First-principles data

We ran MS2 on cuprite Cu2O (+1% isotropic strain within the (001) plane) and found that its electron effective mass is 0.99 m_0. In the lab, unstrained Cu2O (cuprite, Pn-3m) shows an electron mass of 0.99 m_e.
When gamma-LiBO2 (-0.75% isotropic strain within the (001) plane) is calculated with PET-OMAD-S (machine-learned potential), the strain energy Es is 0.581 meV atom⁻¹ and the average in-plane stress (tensile positive) is -1.726 GPa.
We ran GGA-PBEsol on Ga2BaH2 in P-3m1 (remark: without LO-TO splitting) and found that its highest optical phonon frequency at Γ is 1403 1/cm.
We ran optB86b-vdW on SrIr2 in Fd-3m and found that its mean atomic volume is 19.0 Å^3/atom.
When Ga2PSb in P3m1 is calculated with GGA-PBEsol, the average DOS within approximately ±0.2 eV of the Fermi level is 0.055 states/eV per atom, the isotropic shear modulus μ (Hill approximation) is 36.53 GPa, the VRH Young's modulus is 91.89 GPa, the elastic tensor component C11 is 113.8 GPa, the elastic tensor component C12 is 41.92 GPa and the elastic tensor component C13 is 28.24 GPa.
When HgCdS2 in P3m1 (4 GPa) is calculated with GGA-PBEsol, the cell length a is 4.070 Å, the cell length c is 6.621 Å, the ρ_calc is 6.595 g/cm3, the mean NN distance is 2.485 Å, the shortest S nearest-neighbour distance is 2.479 Å and the distance from S to its farthest first-shell neighbor is 2.501 Å.
We ran GGA-PBEsol on rock-salt ScSb in Fm-3m and found that its average DOS within approximately ±0.2 eV of the Fermi level is 0.183 states/eV per atom, its average Fermi velocity is 6.911 10⁵ m/s, its intraband plasma frequency ωp (isotropic average) is 3.035 eV and its orientation-averaged ρλ product is 37.38 10⁻¹⁶ Ω m².
We ran PET-OMat-S (machine-learned potential) on HgZn2SSe2 in I-4m2 and found that its min. optical phonon freq. at Γ (imag. as negative) is 32.79 1/cm, its lattice thermal conductivity at 300 K, averaged over x, y and z is 1.686 W/m-K, its 300 K lattice thermal conductivity (LTC) transverse to the c axis is 2.025 W/m-K and its average lattice thermal conductivity of the isotopically pure crystal at 300 K is 1.708 W/m-K.
We ran GGA-PBEsol on Nb and found that its mean atomic volume is 17.4 Å^3/atom. Experiment gives Nb (Im-3m) a volume of 18.07 Å³/atom (diffraction).
When rock-salt CaTe in Fm-3m (at 6 GPa) is calculated with DFT-LDA, the mean atomic volume is 27.1 Å^3/atom. Experimentally, CaTe (Fm-3m) at ambient pressure has a volume of 31.93 Å³/atom (diffraction).
We ran DFT-LDA on RbCs3F4 in Pm-3m and found that its mh* (harmonic average over directions) is 1.500 m_0, its isotropic shear modulus μ (Hill approximation) is 12.84 GPa, its VRH Young's modulus is 34.27 GPa, its highest zone-center phonon frequency of the computed cell is 167.1 1/cm, its E_mix (ref. CsF and RbF, both Fm-3m) is 11.96 meV atom⁻¹ and its polycrystalline Poisson's ratio ν (Hill average) is 0.335.
We ran r²SCAN on L12 Al3Sc in Pm-3m and found that its average DOS within approximately ±0.2 eV of the Fermi level is 0.290 states/eV per atom, its average Fermi velocity is 8.238 10⁵ m/s, its intraband plasma frequency ωp (isotropic average) is 5.913 eV and its orientation-averaged ρλ product is 13.25 10⁻¹⁶ Ω m².